Compound & Space group & Case & lab value & Theory & Remark & Result \\
\hline
L10 NiPt & P4/mmm & - & - & SevenNet-0 (machine-learned potential) & - & compression modulus 238 GPa \\
Al2AsSb & P3m1 & +2% biaxial strain in the (0001) plane, other dimensions held & - & revPBE & - & calculated energy gap 0.22 eV \\
Al1 As1 Co2 Gd2 & P4mm & - & - & PET-OMat-S (machine-learned potential) & - & compression modulus 54 GPa \\
Ge1 O8 Sn3 & C2/m & -1.5% (001) biaxial strain & - & GGA-PBEsol & - & distance from tin to the furthest atom in its first coordination sphere 2.079 angstrom; out-of-plane strain normal to (001) 1.895 % \\
KNbSe2 & P63/mmc & -3% biaxial strain in the (0001) plane & - & GGA-PBEsol & - & E$_{strain}$ 19.74 meV atom⁻¹; average in-plane stress (tensile positive) -4.737 GPa \\
zirconium germanate & Pmn2$_{1}$ & biaxially strained by +3% in the (100) plane, cell otherwise fixed & - & GGA-PBE & - & CBM effective mass 0.35 m_0 \\
zirconium titanate & R-3m & - & ZrTiO4 (alloy, Pbcn): band gap 3.65 eV (diffuse reflectance at room temperature) & GGA-PBEsol & - & calculated energy gap 1.55 eV \\
O5 Pb1 W1 & Pc & - & - & GGA-PBE & doubtful: the gap is so narrow that the bands may be inverted & hole effective mass (harmonic mean over directions) 2.027 m_0 \\